According to HSE06@PBE, β-quartz GeO₂ (space group P6₂22, No. 180) has a computed direct band gap of 4.910 eV. In experiments on GeO2 (rutile, P42/mnm), the band gap is 4.68 eV.

According to r²SCAN, monoclinic ordered Sn₀.₇₅Si₀.₂₅O₂ (space group P2/m, No. 10) (pressurized to 20 GPa) has a computed direct band gap of 3.271 eV.

At the r2SCAN0 level, orthorhombic Ba1 O6 Sn1 Zr2 (space group Pmm2, No. 25) shows a computed direct band gap of 5.210 eV.

According to HSE, B1 YN has a computed direct band gap of 1.608 eV. Experiment gives it a smallest direct gap of 1.45 eV (powder, optical absorption edge).